Simulation summary

MACE-MPA-0 (machine-learned potential) run on trigonal GePbCSn (No. 156) (remark: without LO-TO splitting) finished: top optical phonon = 523 cm⁻¹
PET-OMat-S (machine-learned potential) run on B2 AuY (No. 221) (remark: without LO-TO splitting) finished: top optical phonon = 95 cm⁻¹
DFT-PBEsol run on hexagonal Hf3P2S3 (No. 189) (remark: without LO-TO splitting) finished: top optical phonon = 406 cm⁻¹
PET-MAD-S 1.6 (machine-learned potential) run on tetragonal ordered AlP0.6As0.4 (No. 119) (remark: without LO-TO splitting) finished: top optical phonon = 475 cm⁻¹
DFT-PBE run on trigonal TiCaO2Te (No. 156) (remark: without LO-TO splitting) finished: top optical phonon = 549 cm⁻¹
DFT-r2SCAN run on CsCl-type RhZr (remark: without LO-TO splitting) finished: top optical phonon = 160 cm⁻¹
SevenNet-0 (machine-learned potential) run on LiCuF2 (P4/mmm) (remark: doubtful: it relaxed to a cell whose proportions differ from the given one's by over 8%; without LO-TO splitting) finished: top optical phonon = 285 cm⁻¹
SevenNet-0 (machine-learned potential) run on orthorhombic Al3PAs2 (No. 44) (remark: without LO-TO splitting) finished: top optical phonon = 386 cm⁻¹
GFN1-xTB (tight binding) run on WMoS2Se2 (P-6m2), +1.2% biaxial strain in the (0001) plane (remark: doubtful: it relaxed to a cell whose proportions differ from the given one's by over 8%; without LO-TO splitting) finished: top optical phonon = 391 cm⁻¹
PET-OMAD-S (machine-learned potential) run on monoclinic ordered PbZnS0.5Te1.5 (No. 6) (remark: without LO-TO splitting) finished: top optical phonon = 259 cm⁻¹
DFT (LDA) run on SnS2, sheet (remark: without LO-TO splitting) finished: top optical phonon = 362 cm⁻¹
Stillinger-Weber (force field) run on tetragonal ordered Hg0.5Zn0.5Te (No. 115), (110) in-plane biaxial strain of +3% (remark: without LO-TO splitting) finished: top optical phonon = 257 cm⁻¹
PET-OMat-S (machine-learned potential) run on tetragonal MoCr2O9 (No. 123) (remark: without LO-TO splitting) finished: top optical phonon = 705 cm⁻¹
rigid-ion Morse (force field) run on ilmenite-type SnZnO3 (No. 148), +3% (0001) biaxial strain, out-of-plane dimension fixed (remark: without LO-TO splitting) finished: top optical phonon = 712 cm⁻¹
SevenNet-0+D3(BJ) (machine-learned potential) run on orthorhombic Ti2SnPb3O9 (No. 65) (remark: without LO-TO splitting) finished: top optical phonon = 762 cm⁻¹
CHGNet 0.3.0 (machine-learned potential) run on monoclinic NbTiHf2O8 (No. 3) (remark: without LO-TO splitting) finished: top optical phonon = 665 cm⁻¹
PET-OMat-S (machine-learned potential) run on tetragonal Al2Mo (No. 123), (001) in-plane biaxial strain of -1.5% (remark: without LO-TO splitting) finished: top optical phonon = 396 cm⁻¹
DFT-PBE run on rhombohedral GeTe, (11-20) in-plane biaxial strain of -1% (remark: without LO-TO splitting) finished: top optical phonon = 141 cm⁻¹ [measured: unstrained GeTe (rhombohedral, R3m): highest zone-centre phonon = 123 cm⁻¹ (A1 mode, Raman)]
Stillinger-Weber (force field) run on ordered W0.5Mo0.5Se2, sheet, +1.5% in-plane uniaxial strain perpendicular to the shortest lattice vector (remark: without LO-TO splitting) finished: top optical phonon = 392 cm⁻¹
PET-OMAD-S (machine-learned potential) run on WC-type MoP (remark: without LO-TO splitting) finished: top optical phonon = 401 cm⁻¹ [measured: highest zone-centre phonon = 409 cm⁻¹ (single crystal, Raman at room temperature)]
DFT-PBEsol run on tetragonal ZrHfCN (No. 123) (remark: without LO-TO splitting) finished: top optical phonon = 552 cm⁻¹
DFT-r2SCAN run on Ag2PtF6 (P-3m1) (remark: without LO-TO splitting) finished: top optical phonon = 574 cm⁻¹
PET-OMAD-S (machine-learned potential) run on orthorhombic Al2Zr (No. 70) (remark: without LO-TO splitting) finished: top optical phonon = 348 cm⁻¹
PET-OMat-S+D3(BJ) (machine-learned potential) run on HgZnSTe (Pmm2), -0.8% biaxial strain in the (001) plane (remark: without LO-TO splitting) finished: top optical phonon = 250 cm⁻¹
PET-OMat-S (machine-learned potential) run on orthorhombic InNi2Sb (No. 71), external pressure of 2 GPa (remark: without LO-TO splitting) finished: top optical phonon = 150 cm⁻¹
DFT-PBEsol run on RbTl2Bi (Fm-3m), on the lattice of KTl2Bi (remark: without LO-TO splitting) finished: top optical phonon = 102 cm⁻¹
DFT-PBE run on chalcopyrite InCuSe2 (No. 122) (remark: without LO-TO splitting) finished: top optical phonon = 197 cm⁻¹ [measured: highest zone-centre phonon = 212 cm⁻¹ (unpolarised far-infrared reflectivity)]
PET-OMat-S (machine-learned potential) run on orthorhombic VCuNaO4 (No. 63) (remark: without LO-TO splitting) finished: top optical phonon = 846 cm⁻¹
revPBE run on wurtzite InP (No. 186), uniaxial ε_[0001] = +4.5%, ε⊥ = 0 (remark: without LO-TO splitting) finished: top optical phonon = 281 cm⁻¹ [measured: unstrained InP (zinc blende, F-43m): highest zone-centre phonon = 302 cm⁻¹ (confocal micro-Raman)]
DFT-PBEsol run on alpha-quartz SiO2 (P3221), +2% biaxial strain in the (0001) plane (remark: without LO-TO splitting) finished: top optical phonon = 1147 cm⁻¹ [measured: unstrained SiO2 (P3221): highest zone-centre phonon = 1157 cm⁻¹ (1.5 K, infrared reflectivity fit)]
EAM (force field) run on tetragonal NiCo2Fe3 (No. 123) (remark: without LO-TO splitting) finished: top optical phonon = 282 cm⁻¹
DFT-PBE run on tetragonal AlCu3 (No. 123), -3% uniaxial deformation along [001] (remark: without LO-TO splitting) finished: top optical phonon = 286 cm⁻¹